- CsBr in Fm-3m, on the lattice of RbBr: PBEsol (remark: without LO-TO splitting) highest phonon wavenumber at q = 0 (without LO–TO splitting) 102 cm⁻¹ [observed: unstrained CsBr (Pm-3m): highest zone-centre phonon = 76.39 cm⁻¹ (measured phonon dispersion)]
- cubic perovskite ZnKF₃, -1.6% uniaxial deformation along [001]: HSE06 calculated minimum direct band gap 7.426 eV
- VTaO₅ in Pm, #6, under an applied pressure of 1.5 GPa: MACE-MPA-0 (machine-learned potential) atomic volume 13.0 Å³/atom [observed: VTaO5 (Pnma) at ambient pressure: volume = 16.19 Å³/atom (diffraction)]
- ZnMg₇O₈ in P2/m, #10, (010)-plane biaxial strain: -1.5%: rigid-ion Morse (force field) total energy per atom referenced to zero strain 4.717 meV per atom, average in-plane stress (tensile positive) -5.427 GPa